Simulation summary

HSE06 gives MgBe₃Se₄ in No. 215 (-3% isotropic strain within the (001) plane) a mean atomic volume of 18.6 A^3/atom. PBEsol gives Pt₄Ni₃ in No. 146 (spins antiparallel between neighbouring (0001) planes) a mean atomic volume of 13.2 A^3/atom. r2SCAN+rVV10 gives Fe2Ga2O5 in P-3m1 (no spin) a mean atomic volume of 10.2 A^3/atom. As measured, NbSe2 (P63/mmc) has a volume of 21.44 Å³/atom (diffraction). r2SCAN+D3(BJ) gives 2H-NbSe2 in P63/mmc a mean atomic volume of 22.3 A^3/atom.